Calculated properties

Task: estimate the MACE-MPA-0 (machine-learned potential) result for BrCs$_{4}$IO (No. 107).
Answer: lowest ω$_{opt}$(Γ) (< 0 if imaginary) 13.75 cm⁻¹

Q: What does SG4 give for YAg2Zn2 (I4/mmm)?
A: The lowest ω$_{opt}$(Γ) (< 0 if imaginary) is 102.3 cm⁻¹.

Task: estimate the r2SCAN meta-GGA result for B$_{2}$Ru$_{2}$Tb (No. 139).
Answer: lowest ω$_{opt}$(Γ) (< 0 if imaginary) 91.57 cm⁻¹

Task: estimate the HSE06 hybrid DFT result for Br$_{2}$CaH$_{4}$Se$_{2}$ (No. 12).
Answer: lowest ω$_{opt}$(Γ) (< 0 if imaginary) -274.6 cm⁻¹

Q: What does HSE06+D3(BJ) give for O$_{3}$Sb$_{2}$ (No. 14)?
A: The lowest ω$_{opt}$(Γ) (< 0 if imaginary) is 23.92 cm⁻¹.

Task: estimate the r2SCAN meta-GGA result for BCl$_{2}$KO$_{3}$Zn$_{2}$ (No. 155) ((0001) in-plane biaxial strain of -0.75%).
Answer: lowest ω$_{opt}$(Γ) (< 0 if imaginary) 41.04 cm⁻¹

Task: estimate the rVV10 result for γ-H4NBr (P4/nmm) (+1.5% uniaxial strain along [100]).
Answer: lowest ω$_{opt}$(Γ) (< 0 if imaginary) 73.16 cm⁻¹

Task: estimate the MACE-MPA-0 (machine-learned potential) result for AlAs$_{2}$Ga$_{5}$Sb$_{4}$ (No. 156).
Answer: lowest ω$_{opt}$(Γ) (< 0 if imaginary) 29.42 cm⁻¹

Task: estimate the DFT (PBEsol) result for C$_{2}$SbTi$_{4}$Zn (No. 187).
Answer: lowest ω$_{opt}$(Γ) (< 0 if imaginary) 83.28 cm⁻¹, phonon-limited in-plane resistivity ρ$_{ab}$ at 300 K 23.59 μΩ-cm, ρ$_{ph}$(300 K) along c 150.1 μΩ-cm, λ$_{ep}$ 0.429 and 300 K electron mean free path 5.120 nm

Experimentally, unstrained TeO2 (alpha, tetragonal paratellurite, P41212) has an electronic permittivity of 5.38 (single crystal, along c, 300 K, FT-IR reflectance). Experimentally, unstrained TeO2 (phase not stated) has a refractive index of 2.279 (linear index).
Task: estimate the r2SCAN meta-GGA result for TeO2 (C2) (+3% biaxial strain in the (100) plane).
Answer: lowest ω$_{opt}$(Γ) (< 0 if imaginary) 93.86 cm⁻¹, mean clamped-ion dielectric constant 4.439 and static refractive index n(0) averaged over directions 2.107

Q: What does DFT (PBEsol) give for In4P2AsSb (P3m1)?
A: The lowest ω$_{opt}$(Γ) (< 0 if imaginary) is 29.50 cm⁻¹, the average lattice thermal conductivity at 300 K is 11.01 W/m-K, the κ$_{lat}$ ⊥ c at 300 K is 12.23 W/m-K and the Tr(κ$_{L}$)/3 at 300 K with zero isotopic mass variance is 11.04 W/m-K.

Q: What does DFT-LDA give for La2AsTe (R-3m)?
A: The lowest ω$_{opt}$(Γ) (< 0 if imaginary) is 104.8 cm⁻¹.

Task: estimate the DFT-LDA result for Br$_{2}$ClInMg (No. 123) (+1% axial strain in the [110] direction).
Answer: lowest ω$_{opt}$(Γ) (< 0 if imaginary) -37.91 cm⁻¹

Q: What does PET-OMat-S+D3(BJ) (machine-learned potential) give for MgCd3HgS5 (R3m)?
A: The lowest ω$_{opt}$(Γ) (< 0 if imaginary) is 22.56 cm⁻¹, the average lattice thermal conductivity at 300 K is 2.658 W/m-K, the κ$_{lat}$ ⊥ c at 300 K is 3.470 W/m-K and the Tr(κ$_{L}$)/3 at 300 K with zero isotopic mass variance is 2.721 W/m-K.

Task: estimate the r2SCAN meta-GGA result for Ca4BiTe2Br (I4/mmm) (at 0.5 GPa).
Answer: lowest ω$_{opt}$(Γ) (< 0 if imaginary) 53.13 cm⁻¹

Q: What does r2SCAN meta-GGA give for TiNbMoCu (F-43m) (+1% biaxial strain in the (001) plane, other dimensions held)?
A: The lowest ω$_{opt}$(Γ) (< 0 if imaginary) is 165.4 cm⁻¹.

Task: estimate the SevenNet-0 (machine-learned potential) result for Ge$_{2}$NiPdSi$_{2}$ (No. 166) (cell parameters taken from CoNiGe$_{2}$Si$_{2}$).
Answer: lowest ω$_{opt}$(Γ) (< 0 if imaginary) -39.99 cm⁻¹

Q: What does GAM give for In2GaAl2Sb5 (R3m) (at 2 GPa) (remark: doubtful: the result may have an error that comes from the set-up or the analysis)?
A: The lowest ω$_{opt}$(Γ) (< 0 if imaginary) is 26.31 cm⁻¹.

Q: What does r2SCAN meta-GGA give for Li$_{3}$O$_{4}$Ta (No. 12) (ε$_{biax}$ = +2% in the (001) plane, all other strains zero)?
A: The lowest ω$_{opt}$(Γ) (< 0 if imaginary) is 60.28 cm⁻¹, the mean clamped-ion dielectric constant is 3.678 and the static refractive index n(0) averaged over directions is 1.918.

Q: What does PET-OMat-S (machine-learned potential) give for BiGaGe$_{2}$Se$_{5}$ (No. 8)?
A: The lowest ω$_{opt}$(Γ) (< 0 if imaginary) is -120.5 cm⁻¹.

Q: What does r2SCAN meta-GGA give for Ba$_{2}$LaO$_{6}$Ta (No. 12)?
A: The lowest ω$_{opt}$(Γ) (< 0 if imaginary) is 62.25 cm⁻¹.

Task: estimate the PET-OMat-S (machine-learned potential) result for BiLi$_{2}$Na (No. 160).
Answer: lowest ω$_{opt}$(Γ) (< 0 if imaginary) 86.76 cm⁻¹

Q: What does SevenNet-l3i5 (machine-learned potential) give for purple plague (AuAl2) (Fm-3m)?
A: The lowest ω$_{opt}$(Γ) (< 0 if imaginary) is 192.0 cm⁻¹.

Q: What does AM05 give for BrI$_{2}$Li$_{2}$Na (No. 139)?
A: The lowest ω$_{opt}$(Γ) (< 0 if imaginary) is 40.83 cm⁻¹, the mean clamped-ion dielectric constant is 3.665, the static refractive index n(0) averaged over directions is 1.914 and the n$_{e}$ − n$_{o}$ is -0.022.